IrNiO4 in I4_1md was studied in hybrid DFT (HSE06), where its N(E) within ~0.4 eV of E_F equals 0.189 states/eV per atom, its near-E_F spin polarization equals 45.09 % and its maximum site-projected spin moment equals 1.213 μ_B. PtAu8Ag6 in R-3 was studied in EAM (force field), where its single-crystal elastic constant C44 equals 17.60 GPa, its Poisson's ratio (Hill) equals 0.426, its longitudinal wave speed c_L in a polycrystal equals 3.212 km/s, its transverse elastic wave velocity in the polycrystal equals 1.155 km/s and its Debye temperature from elastic constants equals 151.6 K. ZnWSe4 in Pnc2 was studied in PET-OMat-S (machine-learned potential), where its VRH shear modulus G equals 25.17 GPa, its E_VRH equals 65.38 GPa, its Poisson's ratio (Hill) equals 0.298, its longitudinal wave speed c_L in a polycrystal equals 3.518 km/s, its transverse elastic wave velocity in the polycrystal equals 1.885 km/s and its Debye temperature from elastic constants equals 223.4 K. wolframite InTaO4 in P2/c was studied in hybrid DFT (HSE06), where its volume per atom equals 12.1 Å3/atom. Measurements on InTaO4 (P2/c) find a volume of 11.98 Å³/atom (diffraction). Within DFT (r2SCAN), TaP in I4_1md is found to have a unit cell dimension a of 3.319 Å. As measured, it has a = 3.319, c = 11.341 Å (NbAs type). CeAgPb in P6_3mc was studied in DFT (LDA), where its N(E) within ~0.2 eV of E_F equals 3.711 states/eV per atom, its near-E_F spin polarization equals 91.54 % and its maximum site-projected spin moment equals 0.864 μ_B. Within r2SCAN+D3(BJ)+SOC, a neutral Ti-on-Zr antisite (site 1 of 2) in ordered Zr1.5Ti1.5Au in Pmm2 (32-atom cell, from the pure elements) (remark: doubtful: it includes the strain energy of another functional's geometry) is found to have a defect formation energy of 0.17 eV. SiC3N4 in Pm was studied in hybrid DFT (HSE06), where its volume per atom equals 7.4 Å3/atom.